Calculated properties

crystal	space group	case	theory	remark	result	experimental value
cubic LaAg₃O₄	Pm-3n	in the unit cell of LaCu₃O₄	r²SCAN	-	average nearest-neighbor distance 2.087 Å; Ag-site bond length averaged over the 4 nearest neighbours 2.030 Å	-
tetragonal ordered Zn₀.₅Cd₀.₅Te	P-4m2	-	r²SCAN	-	effective mass of electrons 0.10 m_e	-
monoclinic Ag₂CO₃	P2₁/m	uniaxial strain ε = +2% along [001]	r²SCAN	-	strain energy 0.469 meV/atom; uniaxial normal stress (compression negative) 0.707 GPa	-
Ba5B3O9F	Cm	-	SevenNet-l3i5+D3(BJ) (machine-learned potential)	-	cell volume per atom 18 Å³ per atom	Ba5B3O9F (Pnma): volume = 16.12 Å³/atom (293 K, diffraction)
rhombohedral NiAgRh₅	R3m	-	PET-OMat-S (machine-learned potential)	-	bulk elastic modulus 201 GPa	-
monoclinic Ti₂NbAl₉	C2/m	ε_biax = +2% in the (001) plane	PET-MAD-S 1.6 (machine-learned potential)	-	cell volume per atom 16 Å³ per atom	-
rhombohedral AgVO₃	R-3	-	HSE06	-	computed bandgap 2.9 eV	-
orthorhombic Cu₂CoSe₃	Pmmn	-	PBEsol	-	cell volume per atom 17 Å³ per atom	-
PtCu5	Cmmm	at 5 GPa	r²SCAN	-	density of states within about 0.2 eV of the Fermi energy 0.281 states/eV per atom; Voigt–Reuss–Hill shear modulus 66.66 GPa; isotropic Young's modulus in the Voigt–Reuss–Hill (VRH) scheme 180.5 GPa; Poisson's ratio ν_H in the Hill approximation 0.354; polycrystalline longitudinal sound velocity 4.960 km s⁻¹; S-wave velocity of the polycrystalline material 2.359 km s⁻¹	-
orthorhombic Hf₆MoCu	Pmmm	-	MACE-MPA-0 (machine-learned potential)	without LO-TO splitting	highest-frequency Γ mode without LO–TO splitting 137 cm⁻¹	-
monoclinic FeCo₄Si	C2/m	-	MACE-MPA-0 (machine-learned potential)	-	Voigt–Reuss–Hill shear modulus 78.38 GPa; isotropic Young's modulus in the Voigt–Reuss–Hill (VRH) scheme 208.6 GPa; Poisson's ratio ν_H in the Hill approximation 0.331; polycrystalline longitudinal sound velocity 6.201 km s⁻¹; S-wave velocity of the polycrystalline material 3.120 km s⁻¹; Θ_D (elastic) 468.5 K	-
PbMg2SeTe2	Cm	-	r²SCAN	-	ΔE_f -0.9 eV per atom	-
monoclinic C₃BrN	P2₁/m	pressurized to 8 GPa	PBEsol+D3	-	effective mass of electrons 0.64 m_e	-
rhombohedral Al₄B₃P₃As₄	R3m	-	r²SCAN0	-	computed bandgap 2.1 eV	-
orthorhombic Ni₂Co₅Cu	Cmmm	-	LDA	-	density of states within about 0.2 eV of the Fermi energy 1.080 states/eV per atom; degree of spin polarisation around E_F -67.74 %; Voigt–Reuss–Hill shear modulus 120.5 GPa; isotropic Young's modulus in the Voigt–Reuss–Hill (VRH) scheme 312.1 GPa; maximum local spin moment 1.581 Bohr magnetons; magneto-crystalline anisotropy energy per atom (positive values indicate an easy axis) 0.037 meV/atom	-
trigonal InGeP	P3m1	-	r²SCAN	-	cell volume per atom 25 Å³ per atom	-
orthorhombic Ta₅Rh	Cmmm	uniaxial strain ε = +2% along [100]	HSE03	-	cell volume per atom 17 Å³ per atom	-
trigonal Lu₂O	P-3m1	-	r²SCAN	-	c13 66.02 GPa; c33 169.4 GPa; c44 54.36 GPa; Poisson's ratio ν_H in the Hill approximation 0.261; polycrystalline longitudinal sound velocity 3.995 km s⁻¹; S-wave velocity of the polycrystalline material 2.272 km s⁻¹	-
Na3PuO4	Fmmm	+2.4% biaxial strain in the (001) plane	PBE0	-	maximum local spin moment 2.744 Bohr magnetons; strain energy 6.172 meV/atom; average in-plane stress (tensile positive) 3.049 GPa	-
trigonal AuNi₂InSn₄	P-3m1	-	HSE12	-	density of states within about 0.2 eV of the Fermi energy 0.331 states/eV per atom	-
tetragonal Cd₃SnS₃Se	P4/mmm	in the unit cell of Cd₃ZnS₃Se	PBEsol	-	density of states within about 0.2 eV of the Fermi energy 0.160 states/eV per atom	-
tetragonal Fr₂NiH₄	I4/mmm	pressurized to 3 GPa	r²SCAN	doubtful	hole effective mass (harmonic mean over directions) 6.236 m_e	-
tetragonal La₂RhNiB₂N₂	P-4m2	-	PBEsol	-	c33 288.2 GPa; c44 71.15 GPa; Poisson's ratio ν_H in the Hill approximation 0.308; polycrystalline longitudinal sound velocity 6.008 km s⁻¹; S-wave velocity of the polycrystalline material 3.163 km s⁻¹; Θ_D (elastic) 446.2 K	-
C26H20N2O4Se4	C2/c	-	r²SCAN+D3(BJ)	without LO-TO splitting	highest-frequency Γ mode without LO–TO splitting 3205 cm⁻¹	-
orthorhombic V₄Al	Fmmm	in the unit cell of Nb₄Al	PBEsol	-	density of states within about 0.2 eV of the Fermi energy 1.649 states/eV per atom	-
Ba2ZrO2Se2	I4/mmm	-	PBEsol	-	hole effective mass (harmonic mean over directions) 0.389 m_e; Voigt–Reuss–Hill shear modulus 42.63 GPa; isotropic Young's modulus in the Voigt–Reuss–Hill (VRH) scheme 107.0 GPa; c11 163.4 GPa; c12 86.84 GPa	-
triclinic Cr₄Al₁₁	P-1	pressurized to 12 GPa	r²SCAN	doubtful: the cells may differ in a second way, such as a distortion that only some of them made, so their differences needn't come from the stated change	longest Cr bond length in the first coordination shell 2.818 Å; dilatation ΔV/V -9.464 %	-
tetragonal TaAg₅Zn₄	P4/mmm	-	LDA	-	computed bandgap 0.0 eV	-
rhombohedral Al₂HfVN₄	R3m	-	PBEsol	-	cell parameter a 2.967 Å; c-axis length 29.04 Å; mass density 7.639 g/cm³; average nearest-neighbor distance 2.049 Å	-
orthorhombic HfBi₂	Pnma	-	OFR2	-	cell volume per atom 26 Å³ per atom	-
orthorhombic Nb₂WReS₈	Pmm2	Pmm2-ordered, unlike-pair fraction 57%	r²SCAN+rVV10	-	density of states within about 0.4 eV of the Fermi energy 0.261 states/eV per atom; energy relative to the Pmm2 ordering with 0% unlike pairs -106.8 meV/atom	-
orthorhombic PtCoAl	Pnma	-	MACE-MPA-0 (machine-learned potential)	-	cell volume per atom 14 Å³ per atom	-